{"compound": "WSiC2", "space_group": "P3m1", "system": "(11-20) surface, 7.7 Å film", "method": "DFT-PBEsol", "vacuum work function [eV]": 4.64}
{"compound": "HfSTe", "space_group": "P21/m", "method": "PBE+D3(BJ)", "mean density of states in a window of roughly ±0.4 eV centred on EF [states/eV per atom]": 0.161}
{"compound": "HfZrTiGeO8", "space_group": "I-4", "method": "SevenNet-0 (machine-learned potential)", "heat of formation [eV atom⁻¹]": -2.93}
{"compound": "(11-20) trigonal FeZnTe2 surface", "space_group": "P-3m1", "system": "4.2 Å thin film", "method": "DFT-PBE", "remark": "doubtful", "calculated band gap [eV]": 0.00}
{"compound": "tetragonal YB2C2", "space_group": "P4/mbm", "system": "Cl_B center, on 1 of 16 sublattice sites", "method": "DFT-PBEsol", "remark": "doubtful: a label or description may not fit the structure that was computed", "⟨dNN⟩ (dopant site, 3-fold coordination) [angstrom]": 2.200}
{"compound": "trigonal HgCdS2", "space_group": "P3m1", "system": "Br_S center (next to 3 Cd and 1 Hg), 5.56% Br substitution", "method": "DFT (LDA)", "calculated energy of the lowest unoccupied state relative to the highest occupied state [eV]": 0.000}
{"compound": "(001) monoclinic NiCoSi2 surface", "space_group": "P2_1", "system": "13.3 Å thin film", "method": "AM05", "vacuum work function [eV]": 4.63}
{"compound": "(11-20) rhombohedral SnGe surface", "space_group": "R-3m", "system": "6.6 Å layer with hydrogen surface passivation", "method": "DFT-PBEsol", "ionization energy [eV]": 4.58}
{"compound": "rutile ZnF2", "space_group": "P4_2/mnm", "method": "HSE06@PBE", "calculated largest eigenvalue gap in the neighborhood of the Fermi level [eV]": 6.092, "calculated energy of the lowest unoccupied state relative to the highest occupied state [eV]": 6.092, "lab value": "band gap 7.0 eV"}
{"compound": "(010) monoclinic GaIn3Sb4 surface", "space_group": "Cm", "system": "11.6 Å thin film", "method": "DFT-PBE", "calculated band gap [eV]": 0.49}
{"compound": "rhombohedral ZrHfCN", "space_group": "R3m", "method": "DFT-r2SCAN", "a-axis length [angstrom]": 3.260, "cell parameter along the c axis [angstrom]": 16.02}
{"compound": "trigonal Ga2InScO6", "space_group": "P-3m1", "system": "Pb_Ga center, on 1 of 6 sublattice sites", "method": "r2SCAN+rVV10", "substitutional energy [eV]": 4.24}
{"compound": "chalcopyrite GaLiSe2", "method": "HSE06@PBE", "calculated band gap [eV]": 3.07, "lab value": "band gap 3.3 eV (powder, diffuse reflectance)"}
{"compound": "orthorhombic MoTiN", "space_group": "Imma", "method": "DFT-PBEsol", "a-axis length [angstrom]": 4.139, "b-axis length [angstrom]": 4.255, "cell parameter along the c axis [angstrom]": 8.031, "density [g/cc]": 7.410, "mean nearest-neighbour distance [angstrom]": 2.022, "minimum nearest-neighbour distance [angstrom]": 1.988}
{"compound": "trigonal Si2CGe", "space_group": "P3m1", "system": "Si_Ge^× center (site 1 of 3), 36-atom simulation cell, with respect to the elemental phases", "method": "DFT-PBE", "formation enthalpy [eV]": -0.29}
{"compound": "CdZn3S4", "space_group": "Amm2", "method": "DFT-PBEsol", "a-axis length [angstrom]": 3.874, "b-axis length [angstrom]": 9.287, "cell parameter along the c axis [angstrom]": 9.591, "density [g/cc]": 4.204, "mean nearest-neighbour distance [angstrom]": 2.333, "minimum nearest-neighbour distance [angstrom]": 2.310}
{"compound": "tetragonal AlIn7N8", "space_group": "P-42m", "method": "GFN1-xTB (tight binding)", "incompressibility [GPa]": 79}
{"compound": "Ge2SSe", "space_group": "Pmn21", "system": "Al substituting for Ge (next to 3 S), 1 in 16", "method": "rev-vdW-DF2", "a-axis length [angstrom]": 3.778, "b-axis length [angstrom]": 10.78, "cell parameter along the c axis [angstrom]": 4.374, "⟨dNN⟩ (dopant site, 3-fold coordination) [angstrom]": 2.300, "lattice volume change on a per-atom basis [%]": -0.284}
{"compound": "Sc2SiGeO7", "space_group": "Cm", "method": "DFT-PBE", "energy relative to the composition-weighted average of Sc2Si2O7 and Sc2Ge2O7 in their C2/m forms [meV/atom]": 5.035}
{"compound": "(100) monoclinic TiHfGeSi3 surface", "space_group": "C2", "system": "4.3 Å thin film", "method": "DFT-PBEsol", "vacuum work function [eV]": 4.16}
{"compound": "(11-20) trigonal AlGaCu2O4 surface", "space_group": "P-3m1", "system": "7.4 Å thin film", "method": "DFT-PBE", "surface energy γ [J/m2]": 1.04}
{"compound": "HfSSe", "system": "Se_S^× center (site 1 of 3) in a sheet, 27-atom simulation cell, with respect to the elemental phases", "method": "MACE-MPA-0 (machine-learned potential)", "formation enthalpy [eV]": 0.30}
{"compound": "L12 Co3Ta", "space_group": "Pm-3m", "method": "MS2", "remark": "doubtful: it includes the strain energy of another functional's geometry", "heat of formation [eV atom⁻¹]": -0.28}
{"compound": "(111) L12 Ni3Pt surface", "space_group": "Pm-3m", "system": "10.6 Å thin film", "method": "DFT-r2SCAN", "vacuum work function [eV]": 4.89}
{"compound": "hessite (Ag2Te)", "system": "(001) facet, 3.9 Å thin film", "method": "r2SCAN+D3(BJ)", "EA [eV]": 3.98}
{"compound": "RhCuAg2", "space_group": "Cmmm", "method": "PET-OMat-S (machine-learned potential)", "speed of sound (shear waves, polycrystal) [km s⁻¹]": 2.017, "θD^el [K]": 271.6}
{"compound": "(11-20) rhombohedral Bi surface", "system": "6.9 Å thin film", "method": "DFT-PBE", "ionization energy [eV]": 4.45}
{"compound": "(11-20) rhombohedral B2NP surface", "space_group": "R3m", "system": "8.7 Å thin film", "method": "DFT (LDA)", "remark": "doubtful: it includes the strain energy of another functional's geometry", "surface energy γ [J/m2]": 0.80}
{"compound": "(010) monoclinic GeSi2C2Sn surface", "space_group": "Cm", "system": "6.9 Å thin film", "method": "PBEsol+D3", "remark": "doubtful: it includes the strain energy of another functional's geometry", "surface energy γ [J/m2]": 1.51}
{"compound": "Ge3C", "space_group": "R3m", "system": "neutral Ge-on-C antisite, 28-atom cell, Ge-rich", "method": "DFT (LDA)", "remark": "doubtful: it includes the strain energy of another functional's geometry", "formation enthalpy [eV]": 0.13}
{"compound": "FeNi3", "system": "(111)-oriented film, thickness ≈ 8 Å, Pt substituted for the outermost Ni", "method": "DFT-PBE", "total magnetic moment per atom [μB/atom]": 1.08}
{"compound": "(110) tetragonal NiFeMn surface", "space_group": "I4mm", "system": "3.5 Å thin film", "method": "DFT-PBE", "remark": "not the ground state", "mean nearest-neighbour distance [angstrom]": 2.423, "extent of the slab's atomic coordinates along the surface normal [angstrom]": 2.078, "minimum nearest-neighbour distance [angstrom]": 2.388}